Calculated properties

Calculations on strontium scandium telluride (SrSc2Te4) (P21/m, No. 11) with r2SCAN+rVV10 yield a calculated maximum gap around the Fermi energy of 0.397 eV and a calculated gap between the highest occupied and lowest unoccupied levels of 0.397 eV.

Calculations on Mo-site Fe in a sheet of zinc molybdenum fluoride (ZnMoF6) (1 in 4) with HSE06 (remark: doubtful) yield a calculated maximum gap around the Fermi energy of 1.276 eV.

Calculations on B-site Hg (site 1 of 5) in magnesium heptaboride (Imma, No. 74) (1 in 28) with HSE06 yield a calculated maximum gap around the Fermi energy of 0.920 eV and a calculated gap between the highest occupied and lowest unoccupied levels of 0.000 eV. In experiments on undoped MgB7 (Imma), the band gap is 1.9 eV (single crystal, UV-vis spectroscopy).

With HSE06, we obtain for Cu2BiInSe4 (I-42m) a calculated maximum gap around the Fermi energy of 1.278 eV and a calculated gap between the highest occupied and lowest unoccupied levels of 1.278 eV.

With r2SCANh, we obtain for Se-site Sn in germanium diselenide (I-42d, No. 122) (1 in 32) a calculated maximum gap around the Fermi energy of 1.994 eV and a calculated gap between the highest occupied and lowest unoccupied levels of 1.994 eV. When undoped GeSe2 (amorphous) is measured, the optical gap is 2.1 eV (298 K).

With HSE06+D3(BJ), we obtain for HfZr3S4Se4 (P3m1, No. 156) a calculated maximum gap around the Fermi energy of 1.317 eV and a calculated gap between the highest occupied and lowest unoccupied levels of 1.317 eV.

Calculations on chalcopyrite silver aluminium sulfide with HSE06 yield a calculated maximum gap around the Fermi energy of 3.140 eV and a calculated gap between the highest occupied and lowest unoccupied levels of 3.140 eV. Experiment gives it a band gap of 3.13 eV (single crystal, room-temperature gap).

Calculations on Zn7S3Te4 (Imm2, No. 44) with HSE06 yield a calculated maximum gap around the Fermi energy of 1.546 eV and a calculated gap between the highest occupied and lowest unoccupied levels of 1.546 eV.

With HSE06, we obtain for magnesium hafnium oxide (MgHf2O5) (Cmc21, No. 36) a calculated maximum gap around the Fermi energy of 6.391 eV and a calculated gap between the highest occupied and lowest unoccupied levels of 6.391 eV.

Calculations on O-site F (4-fold site) in mercury(II) tungstate (C2/c, No. 15) (1 in 16) with HSE06 yield a calculated maximum gap around the Fermi energy of 3.061 eV and a calculated gap between the highest occupied and lowest unoccupied levels of 0.000 eV.

With DD-RSH-CAM, we obtain for a neutral vacant Zn site (site 3 of 3) in cadmium zinc sulfide (CdZn6S7) (C2, No. 5) (28-atom cell) (remark: doubtful: the moment doesn't fit the electron count, so bands are partly filled on this k-mesh) a calculated maximum gap around the Fermi energy of 2.790 eV, a calculated gap between the highest occupied and lowest unoccupied levels of 0.000 eV, a net spin magnetisation per cell of 1 μ_B and a maximum local spin moment of 0.385 μ_B.

Calculations on Sb substituting for S in Ba3Cr2S6 (R-3c) (1 in 24) with r2SCANh (remark: not the ground state; doubtful) yield a calculated maximum gap around the Fermi energy of 1.224 eV, a calculated gap between the highest occupied and lowest unoccupied levels of 1.224 eV, a net spin magnetisation per cell of 23 μ_B and a maximum local spin moment of 3.284 μ_B.

Calculations on O-site H in bixbyite yttria (1 in 24) with evGW@r2SCAN yield a calculated maximum gap around the Fermi energy of 3.650 eV and a calculated gap between the highest occupied and lowest unoccupied levels of 2.254 eV. Experiment gives undoped Y2O3 (cubic, Ia-3) a band gap of 5.6 eV.

With HSE06, we obtain for Cu-site Pb in chalcopyrite copper gallium telluride (1 in 8) a calculated maximum gap around the Fermi energy of 0.530 eV and a calculated gap between the highest occupied and lowest unoccupied levels of 0.000 eV. Experimentally, undoped CuGaTe2 (I-42d) has a band gap of 1.2 eV.

With HSE06+D3(BJ), we obtain for palladium phosphide sulfide (Pbcn, No. 60) a calculated maximum gap around the Fermi energy of 1.763 eV and a calculated gap between the highest occupied and lowest unoccupied levels of 1.763 eV. In the lab, PdPS (Pbcn) shows a band gap of 1.4 eV (single crystal, 300 to 450 K, thermal gap, twice the activation energy, resistivity vs temperature).

With N12, we obtain for Cu2ZnSiSTe3 (Cm) a calculated maximum gap around the Fermi energy of 0.508 eV and a calculated gap between the highest occupied and lowest unoccupied levels of 0.508 eV.

With r2SCAN, we obtain for gallium aluminum nitride (Ga2AlN3) (Cc, No. 9) a calculated maximum gap around the Fermi energy of 3.141 eV and a calculated gap between the highest occupied and lowest unoccupied levels of 3.141 eV. In experiments on Ga2AlN3 (alloy, P63mc), the band gap is 4.09 eV (film, photoluminescence peak).

With DD-r2SCANH, we obtain for Hg-site Au in lithium mercury thallium sulfide (LiHg2TlS4) (I-42m, No. 121) (1 in 8) (remark: doubtful) a calculated maximum gap around the Fermi energy of 0.508 eV and a net spin magnetisation per cell of 1 μ_B.

With DD-r2SCANH, we obtain for neutral Ge on the Zr site in Zr2TiGeO8 (C2/m, No. 12) (36-atom cell) a calculated maximum gap around the Fermi energy of 3.879 eV and a calculated gap between the highest occupied and lowest unoccupied levels of 3.879 eV.

With AM05, we obtain for chalcopyrite MgSiP2 (I-42d) a calculated maximum gap around the Fermi energy of 1.275 eV and a calculated gap between the highest occupied and lowest unoccupied levels of 1.275 eV. Measurements on it find a band gap of 2.34 eV (chalcopyrite, UV-vis-NIR transmittance).

Calculations on magnesium hafnium nitride (MgHfN2) (I41/amd, No. 141) with LDA yield a calculated maximum gap around the Fermi energy of 0.671 eV and a calculated gap between the highest occupied and lowest unoccupied levels of 0.671 eV.

With Hartree-Fock, we obtain for a neutral vacant O site (site 2 of 2) in magnesium carbonate (P321, No. 150) (45-atom cell) a calculated maximum gap around the Fermi energy of 13.79 eV and a calculated gap between the highest occupied and lowest unoccupied levels of 13.79 eV.

With PBEsol+U, we obtain for MgZn5S3Se3 (Cm, No. 8) a calculated maximum gap around the Fermi energy of 2.014 eV and a calculated gap between the highest occupied and lowest unoccupied levels of 2.014 eV.

With DD-PBE0, we obtain for Bi substituting for Sn (site 2 of 3) in HfSn3S5Se3 (Pm) (1 in 9) (remark: doubtful) a calculated maximum gap around the Fermi energy of 0.277 eV, a calculated gap between the highest occupied and lowest unoccupied levels of 0.277 eV and a net spin magnetisation per cell of 1 μ_B.